Simulation summary

Crystal, Symmetry, Case, measured, Theory, Result
tetragonal AlPt5Sb, P4/mmm, -, -, r2SCAN, D_calc 16.30 g/cm³; cohesive energy Ec 5.39 eV/atom; electronic DOS g(EF) 0.165 per eV per atom
tetragonal Al3Pd2Ti, P4/mmm, -, -, r2SCAN, K0 149 GPa
tetragonal NdOPb, P4/nmm, (101) face, -, r²SCAN+rVV10, E_vac − EF 3.46 eV
NiTa2O6, P42/mnm, -, -, r2SCAN, magnetic moment 0.00 μ_B/atom
orthorhombic GeNi8Si2, Immm, -, -, PBEsol+DMFT at 600 K with a fixed double counting, magnetic-ion share of the DMFT DOS at the gap edge where that share is smaller (0 if gapless or if a wide band sets the gap) 0.00 %
chalcopyrite As2SnZn, I-42d, -, "band gap = 0.7 eV (polycrystal, thermal gap from Arrhenius slope of high-temperature conductivity)", HSE06, calculated band-gap energy 0.70 eV
trigonal AlCNSi, P3m1, -, -, r2SCAN, atomic volume 10.6 Å^3/atom
hexagonal HfTi3, P63/mmc, "double counting: fixed, bands: r2scan, kelvin: 600", -, "r²SCAN+DMFT at 600 K with a fixed double counting, paramagnetic", "paramagnetic DMFT band gap 0.0 eV; DFT+DMFT mass enhancement factor 1.15; linear specific-heat coefficient γ (DMFT, per f.u.) 9.0 mJ/(mol K²); largest screened local moment along one axis from paramagnetic DMFT 0.11 Bohr magnetons; largest instantaneous local magnetic moment along one axis from DMFT 1.62 Bohr magnetons"
MgIn2S4, Fd-3m, -, -, r²SCAN+rVV10, enthalpy of formation -1.06 eV/atom
orthorhombic CLiNS, Pnma, -, -, derived from diffusion Monte Carlo on cohesion (with LDA's fixed nodes) and from the RPA on formation and cohesion (on r²SCAN's orbitals), RPA underbinding in the cohesive energy 0.24 eV/atom
monoclinic HfN5Ti5, C2/m, (010) face, -, r2SCAN, E_vac − EF 2.69 eV
rhombohedral La3O6Y, R-3, -, -, r2SCAN, atomic volume 17.5 Å^3/atom